Calculated properties

With r²SCAN, we obtain for an isolated sheet of WSe2 an electron work function of 4.44 eV.
With rev-vdW-DF2, we obtain for SnPb4STe4 (R3m) an E_form of -0.42 eV atom⁻¹.
Calculations on WS3 (P4/ncc) with LDA (remark: doubtful: it includes the strain energy of another functional's geometry) yield an E_form of -0.46 eV atom⁻¹.
With GGA-PBEsol, we obtain for Ce (Fm-3m) (started as C2/m) a volume of 24.1 Å3/atom. Experimentally, Ce (P63/mmc) has a volume of 34.38 Å³/atom (diffraction).
Calculations on Ga3Al2Sb5 (R3m) (+1.5% uniaxial strain along [11-20]) with GGA-PBE yield an elastic strain energy of 1.485 meV/atom and a uniaxial stress (tension positive) of 1.075 GPa.
With HSE06, we obtain for LuInN2 (P3m1) a theoretical VBM–CBM gap of 1.99 eV.
With WC, we obtain for W3MoO12 (Pmm2) (-0.8% biaxial strain in the (001) plane) a volume of 13.8 Å3/atom.
Calculations on CoPd3GeSi3 (Pm) (+2% biaxial strain in the (001) plane) with GGA-PBEsol yield a volume of 14.3 Å3/atom.